Computed values

| Formula | Space group | System | Functional | Result | expt. |
|---|---|---|---|---|---|
| rhombohedral KNdO2 | No. 166 | (11-20) face, 5.4 Å thick | MACE-MPA-0 (machine-learned potential) | surface energy γ 1.02 J m⁻² | - |
| rhombohedral ordered Zr0.5Ti0.5C | No. 166 | substitutional hafnium on the zirconium site (Hf_Zr), 1 out of 7 | PET-MAD-S 1.6 (machine-learned potential) | substitutional energy -0.26 eV | - |
| Cu3Ti-type Cu3Sn | - | - | PET-OMAD-S (machine-learned potential) | mean atomic volume 13.8 Å³ per atom | volume = 14.05 Å³/atom (diffraction) |
| rhombohedral ordered Cd0.75Hg0.25S0.25Te0.75 | No. 160 | - | PET-MAD-S 1.6 (machine-learned potential) | mean atomic volume 32.7 Å³ per atom | - |
| orthorhombic FeCoNi | No. 44 | - | PET-OMat-S (machine-learned potential) | mean atomic volume 11.1 Å³ per atom | - |
| cubic HfFe2 | No. 227 | - | DFT-PBEsol | lattice constant a 6.884 angstrom | a = 7.028 Å (C15, 298 K) |
| Fe | - | (110) film, about 10 Å thick, with Co for the outermost Fe | DFT-PBEsol | total magnetic moment per atom 2.24 μ_B/atom | - |
| monoclinic In3GaAl2N6 | No. 8 | - | MACE-MPA-0 (machine-learned potential) | compression modulus 136 GPa | - |